First-principles data

BaAg$_2$GeSSe$_3$ in P1, no. 1, -1% [100] uniaxial strain by DFT-HSE06 (remark: without LO-TO splitting) → highest-frequency Γ mode without LO–TO splitting 384 1/cm
AgIn$_5$S$_4$Se$_4$ in P$\bar{4}$2m, no. 111 by DFT-PBEsol → G$_H$ 14.63 GPa, polycrystalline Young's modulus (Hill) 37.74 GPa, C11 45.25 GPa, C12 30.51 GPa, C13 21.70 GPa
MgPt$_2$Ni in Cmmm, no. 65, under +6.75% shear between [010] and [100] by DFT (LDA) → D(E) averaged from about 0.2 eV below to about 0.2 eV above E$_F$ 1.007 states/eV per atom, average band velocity magnitude at E$_F$ 3.442 10⁵ m/s, largest on-site spin moment 0.000 Bohr magnetons
SnSc$_4$Te$_7$ in P$\bar{3}$m1, no. 164 by r2SCAN+rVV10 → ΔH$_f$ -1.2 eV/atom
ordered Zr$_{0.25}$Ti$_{0.75}$Si in Cm, no. 8 by DFT-HSE06 → atomic volume 15 Å^3/atom
Cu$_3$PS$_4$ in I$\bar{4}$2m, no. 121 by GW (G₀W₀@PBEsol) → computed minimum direct energy gap 1.723 eV
FeCr2S4 in C2/m, at 6 GPa by r2SCAN-L → D(E) averaged from about 0.2 eV below to about 0.2 eV above E$_F$ 0.651 states/eV per atom
BeZn2Se3 in P3m1, at 1 GPa by DFT-PBEsol → total (electronic + ionic) dielectric constant 9
V$_4$WFe in Cmmm, no. 65 by PET-OMat-S (machine-learned potential) → K$_0$ 207 GPa
TlMgRhI$_6$ in P312, no. 149 by PBEsol+DMFT → maximum PM-phase persistent d-shell moment 0.000 Bohr magnetons, maximum equal-time d-shell moment 1.120 Bohr magnetons
ScAlO3 in R-3c by MN15-L → average electron effective mass 1.58 m_e
Ni5Si in Cmmm by DFT-HSE06 (remark: doubtful) → ΔH$_f$ -0.3 eV/atom
HfMoN$_2$ in Pmmn, no. 59 by r2SCAN+SOC → D(E) averaged from about 0.2 eV below to about 0.2 eV above E$_F$ 0.509 states/eV per atom
TiMo in Cmme, no. 67 by rSCAN → D(E) averaged from about 0.2 eV below to about 0.2 eV above E$_F$ 1.289 states/eV per atom, average band velocity magnitude at E$_F$ 3.068 10⁵ m/s
Zr$_5$C$_2$N$_3$ in P$\bar{6}$m2, no. 187 by optB86b-vdW → atomic volume 13 Å^3/atom
InAsO4 in Cmcm by TM → ΔH$_f$ -1.5 eV/atom; vs experiment: InAsO4 (phase not stated): formation enthalpy -233.8 kcal/mol, or -1.69 eV/atom (298 K)
TiNbMoAl in P4mm, no. 99 by HSEsol → atomic volume 16 Å^3/atom
VTa$_3$Nb$_2$C$_6$ in P3m1, no. 156 by DFT-PBEsol → D(E) averaged from about 0.4 eV below to about 0.4 eV above E$_F$ 0.368 states/eV per atom, G$_H$ 221.0 GPa, polycrystalline Young's modulus (Hill) 541.9 GPa, C11 611.4 GPa, C12 170.1 GPa, C13 210.1 GPa
Co2PdPt5 in I4/mmm by HISS → D(E) averaged from about 0.2 eV below to about 0.2 eV above E$_F$ 0.440 states/eV per atom, near-E$_F$ spin polarization -23.05 %, largest on-site spin moment 2.575 Bohr magnetons
ordered Mg$_{0.2}$Cd$_{0.6}$Hg$_{0.2}$O in P1, no. 1 by MACE-MPA-0 (machine-learned potential) (remark: doubtful: the cell and its end members may not have kept one structure) → alloy formation enthalpy from the I$\bar{4}$ parent compounds MgCd$_4$O$_5$ and MgHg$_4$O$_5$ 0.472 meV/atom
Ta$_2$NbW$_5$ in Pmm2, no. 25 by r2SCAN+SOC → computed VBM–CBM gap 0.0 eV
TaW$_3$Mo$_4$ in Pmmm, no. 47, (100)-plane biaxial strain: -1.5% by PET-OMat-S (machine-learned potential) → lowest zone-center optical phonon frequency (negative if imaginary) 100.3 1/cm
phi-AgIn2 in I4/mcm, -1.5% biaxial strain in the (110) plane by DFT-r2SCAN → cell length a 6.883 angstrom, unit-cell edge length c 5.650 angstrom, density 8.382 g/cm³, average nearest-neighbor distance 2.917 angstrom, minimum first-shell distance around Ag 2.825 angstrom, largest Ag–ligand distance in the first coordination shell 2.988 angstrom; vs experiment: unstrained AgIn2 (I4/mcm): a = 6.881, c = 5.62 Å (diffraction)
Ba$_2$SbH in P4/nmm, no. 129 by DFT-r2SCAN → computed VBM–CBM gap 1.0 eV